Calculated properties

Within GGA-PBEsol, V₃B₄ (Immm) (under biaxial strain of -1.6% in the (001) plane) is found to have an a-axis length of 2.918 Å, a b of 2.967 Å, a cell parameter along the c axis of 13.23 Å, a crystallographic density Dx of 5.687 g/cm3, a mean nearest-neighbour distance of 1.938 Å and a shortest B nearest-neighbour distance of 1.730 Å. When V3B4 (Immm) is measured, a = 2.986, b = 3.03, c = 13.18 Å (diffraction, on the paper's own axes). When unstrained V3B4 (D7b, orthorhombic, Immm) is measured, the density is 5.44 g/cm³ (calculated from the unit cell).
TiCoAgAl (P4mm) (-2.4% biaxial strain in the (001) plane) was studied in EAM (force field) (remark: doubtful: it relaxed to a cell whose proportions differ from the given one's by over 8%), where its wavenumber of the lowest-lying optical phonon at the Brillouin zone centre (negative if imaginary) equals 86.15 cm⁻¹.
Ba2YNbO6 (Fm-3m) was studied in GGA-PBEsol, where its bulk modulus K equals 149 GPa.
ordered Ta₀.₄Nb₀.₆P (Immm) was studied in r²SCAN, where its density of states N(E) averaged over approximately EF ± 0.2 eV equals 0.624 states/eV per atom.
Within GGA-PBE, HfMg₂SiO₆ (R3) is found to have an average volume per atom of 10.4 Å3/atom.
Al₃B₅N₈ (Cm) (uniaxial strain ε = +2% along [100]) was studied in PET-OMat-S (machine-learned potential), where its average volume per atom equals 7.7 Å3/atom.
HfTaSi (Pnma) was studied in LAK, where its density of states N(E) averaged over approximately EF ± 0.4 eV equals 0.444 states/eV per atom.
Al₂NiCo (P4/mmm) (under biaxial strain of -1.2% in the (100) plane) was studied in DFT-LDA (remark: without LO-TO splitting), where its maximum zone-center phonon frequency (no LO-TO splitting) equals 409 cm⁻¹.